First-principles data

Na3ClF2 (P-3m1, trigonal) / DFT-LDA / volume per atom 14 Å3/atom
Li2O (lithium oxide) (Fm-3m, cubic), +2.4% isotropic strain within the (110) plane / rigid-ion Morse (force field) / volume per atom 8 Å3/atom [observed: unstrained Li2O (Fm-3m): volume = 8.22 Å³/atom (diffraction)]
BeBa3N2S (P4/mmm, tetragonal) / LAK / volume per atom 25 Å3/atom
Zn2SnSiBiAs3 (P1) / r2SCAN+SOC / volume per atom 25 Å3/atom
Ti3La (P-6m2, hexagonal) / r2SCAN meta-GGA / volume per atom 21 Å3/atom
Co2Ru3W (P-6m2, hexagonal) / HSE06 hybrid DFT (remark: doubtful) / volume per atom 14 Å3/atom
Nb2Cr3Mo (R-3m) / HSE06 hybrid DFT / volume per atom 14 Å3/atom
YInO3 (yttrium indium oxide) (Pnma, orthorhombic), +1.6% isotropic strain within the (010) plane / PET-OMat-S+D3(BJ) (machine-learned potential) / volume per atom 13 Å3/atom [observed: unstrained YInO3 (P63cm): volume = 13.86 Å³/atom (diffraction)]
SnPb2SSe2 (P-3m1, trigonal), +1% isotropic strain within the (10-10) plane / DFT (PBEsol) / volume per atom 27 Å3/atom
ordered K0.5Na0.5PbBr3 (R3, rhombohedral), +2.4% uniaxial strain parallel to [1-100] / r2SCAN meta-GGA / volume per atom 36 Å3/atom
ordered Mg2RhSn0.5Ge0.5 (P-6m2, hexagonal) / OFR2 / volume per atom 18 Å3/atom
Ga2AgLiTe4 (I-4, tetragonal), +2.4% uniaxial strain parallel to [110] / PET-OMat-S (machine-learned potential) / volume per atom 31 Å3/atom
hafnium indium carbide MAX phase / HSE06 hybrid DFT / volume per atom 18 Å3/atom
ScAg3As2O8 (C2/m), at 6 GPa / SevenNet-0 (machine-learned potential) / volume per atom 13 Å3/atom
Heusler SnRu2Hf / r2SCAN+SOC / volume per atom 16 Å3/atom
NaAgSe (F-43m) / HSE06 hybrid DFT / volume per atom 23 Å3/atom